Calculated properties

W2CoIr [Pmma], -0.75% biaxial strain in the (010) plane / DFT (r2SCAN) / lattice constant a 4.361 Å / unit-cell parameter b 10.84 Å / unit-cell edge length c 4.690 Å / D$_{calc}$ 18.53 g cm⁻³ / average nearest-neighbor distance ⟨d$_{NN}$⟩ 2.632 Å / smallest first-neighbour distance of cobalt 2.594 Å
rhombohedral Y$_2$ScFe$_9$ [#166] / DFT (r2SCAN) / lattice constant a 5.122 Å / unit-cell edge length c 24.26 Å / D$_{calc}$ 6.555 g cm⁻³ / average nearest-neighbor distance ⟨d$_{NN}$⟩ 2.572 Å
tetragonal Sr$_2$Cu$_2$ZnO$_2$Se$_2$ [#139] / DFT (PBEsol) / lattice constant a 4.038 Å / unit-cell edge length c 18.11 Å / D$_{calc}$ 6.271 g cm⁻³ / average nearest-neighbor distance ⟨d$_{NN}$⟩ 2.353 Å [experimental value: a = 4.067, c = 18.385 Å (tetragonal Sr2Mn3Sb2O2 type, 298 K, powder X-ray diffraction)]
orthorhombic Sc$_2$AlSi$_2$ [#71] / DFT (r2SCAN) / lattice constant a 3.931 Å / unit-cell parameter b 5.512 Å / unit-cell edge length c 8.073 Å / D$_{calc}$ 3.286 g cm⁻³ / average nearest-neighbor distance ⟨d$_{NN}$⟩ 2.575 Å
trigonal In$_4$Ga$_2$Te$_3$Se$_3$ [#156], pressurized to 4 GPa / HSE06+D3 / lattice constant a 3.984 Å / unit-cell edge length c 24.13 Å / D$_{calc}$ 6.099 g cm⁻³ / average nearest-neighbor distance ⟨d$_{NN}$⟩ 2.611 Å / smallest first-neighbour distance of indium 2.560 Å / distance from In to its farthest first-shell neighbor 2.747 Å
LaPdAl [P-6m2] / DFT (r2SCAN) / lattice constant a 4.464 Å / unit-cell edge length c 4.118 Å / D$_{calc}$ 6.362 g cm⁻³ / average nearest-neighbor distance ⟨d$_{NN}$⟩ 2.818 Å
tetragonal Ti$_2$FeIr [#123] / DFT (PBEsol) / lattice constant a 2.977 Å / unit-cell edge length c 6.115 Å / D$_{calc}$ 10.53 g cm⁻³ / average nearest-neighbor distance ⟨d$_{NN}$⟩ 2.573 Å
rhombohedral Co$_2$NiAl$_2$ [#160] / DFT (r2SCAN) / lattice constant a 3.988 Å / unit-cell edge length c 12.68 Å / D$_{calc}$ 6.576 g cm⁻³ / average nearest-neighbor distance ⟨d$_{NN}$⟩ 2.435 Å
monoclinic Sr$_3$MoO$_6$ [#12], ε_[010] = -2.25%, uniaxial / hybrid DFT (HSE06) / lattice constant a 10.09 Å / unit-cell parameter b 5.764 Å / unit-cell edge length c 6.013 Å / D$_{calc}$ 5.156 g cm⁻³ / average nearest-neighbor distance ⟨d$_{NN}$⟩ 2.079 Å / smallest first-neighbour distance of molybdenum 1.907 Å
alpha-PbO2-type magnesium hydride, ε_[010] = -0.8%, uniaxial / hybrid DFT (HSE06) / lattice constant a 4.485 Å / unit-cell parameter b 5.353 Å / unit-cell edge length c 4.894 Å / D$_{calc}$ 1.488 g cm⁻³ / average nearest-neighbor distance ⟨d$_{NN}$⟩ 1.900 Å / smallest first-neighbour distance of hydrogen 1.900 Å [experimental value: MgH2 (Pbcn): a = 4.521, b = 5.438, c = 4.934 Å (295 K, powder diffraction, on the paper's own axes); unstrained MgH2 (P42/mnm): density 1.45 g/cm³]
orthorhombic titanium monoselenide [#62], ε_[001] = -1.6%, uniaxial / DFT (r2SCAN) / lattice constant a 6.514 Å / unit-cell parameter b 3.486 Å / unit-cell edge length c 6.139 Å / D$_{calc}$ 6.044 g cm⁻³ / average nearest-neighbor distance ⟨d$_{NN}$⟩ 2.533 Å / smallest first-neighbour distance of selenium 2.533 Å [experimental value: TiSe (Pnma): a = 6.462, b = 3.494, c = 6.222 Å (X-ray diffraction, on the paper's own axes)]
monoclinic C$_8$H$_{18}$As$_2$O$_4$ [#12], pressurized to 2 GPa / HSE06+D3 / lattice constant a 12.68 Å / unit-cell parameter b 6.586 Å / unit-cell edge length c 7.621 Å / D$_{calc}$ 1.827 g cm⁻³ / average nearest-neighbor distance ⟨d$_{NN}$⟩ 1.145 Å / smallest first-neighbour distance of arsenic 1.508 Å